{"compound": "YAlTa₂O₈", "space_group": "P2, monoclinic", "method": "HSE06", "computed minimum direct band gap [eV]": 5.478, "50th-percentile optical transition energy [eV]": 10.23}
{"compound": "RuGa₂Al₆", "space_group": "P6̄2m, hexagonal", "method": "MACE-MPA-0 (machine-learned potential)", "bulk elastic modulus [GPa]": 93}
{"compound": "CrRu₂Ir₆", "space_group": "C2/m, monoclinic", "method": "LDA", "N(E) within ~0.2 eV of EF [states/eV per atom]": 0.918}
{"compound": "Ni₃Cd", "space_group": "I4/mmm, tetragonal", "system": "non-spin-polarized", "method": "AM05", "remark": "doubtful: it includes the strain energy of another functional's geometry", "E − E(FM start) [meV per Ni atom]": 6.89}
{"compound": "NbRhCu2Ni2", "space_group": "Imm2", "method": "HISS", "N(E) within ~0.2 eV of EF [states/eV per atom]": 0.426}
{"compound": "C15 NbCo₂", "space_group": "Fd3̄m, cubic", "system": "[111] axis strained uniaxially by -2.4%", "method": "PET-MAD-S 1.6 (machine-learned potential)", "strain energy [meV/atom]": 7.257, "uniaxial stress σ (positive in tension) [GPa]": -8.145}
{"compound": "Li₉NS₃", "space_group": "Pm3̄m, cubic", "method": "HSE06+BSE", "50th-percentile optical transition energy [eV]": 6.078}
{"compound": "C10H15N3O8", "space_group": "P1", "system": "at 2 GPa", "method": "LDA", "remark": "doubtful", "harmonic mean of the directional hole effective masses [mₑ]": 5.030}
{"compound": "Cr3Si-type Nb₃Pt", "system": "(110)-plane biaxial strain: -3%", "method": "PET-OMat-S (machine-learned potential)", "mean atomic volume [Å³ per atom]": 17.0, "experiment": "unstrained Nb3Pt (Pm-3n): volume = 16.96 Å³/atom (diffraction)"}
{"compound": "BeCd₅Te₆", "space_group": "P3m1, trigonal", "method": "LDA", "harmonic mean of the directional hole effective masses [mₑ]": 0.179}
{"compound": "Na₃PuO₄", "space_group": "Fmmm, orthorhombic", "method": "r²SCAN", "magnetic moment per atom [Bohr magnetons per atom]": 0.38}
{"compound": "4H-SnS₂", "space_group": "P6₃mc, hexagonal", "system": "at 2 GPa", "method": "TASK", "strong-absorption onset (α = 10 μm⁻¹) [eV]": 3.058, "reflectivity at 589 nm [%]": 22.03, "RI at 589 nm": 2.769, "extinction coefficient k at 589 nm": 0.000, "RI at 193 nm": 3.198, "extinction coefficient k at 193 nm": 1.463, "experiment": "SnS2 (P-3m1) at ambient pressure: refractive index = 2.16 (along c)"}
{"compound": "SrAgTeBr", "space_group": "P4/nmm, tetragonal", "method": "HSE06", "computed minimum direct band gap [eV]": 1.943, "harmonic mean of the directional hole effective masses [mₑ]": 0.598}
{"compound": "ordered Mg₀.₅Zn₀.₅Se", "space_group": "Pmn2₁, orthorhombic", "method": "HSE06", "computed bandgap energy [eV]": 2.95}
{"compound": "FeCoAl₂", "space_group": "P4/mmm, tetragonal", "method": "SevenNet-0 (machine-learned potential)", "bulk elastic modulus [GPa]": 194}
{"compound": "Li₂HgSiSSe₃", "space_group": "Cm, monoclinic", "system": "Cm ordering, 50% unlike pairs", "method": "PBEsol", "computed bandgap energy [eV]": 1.76}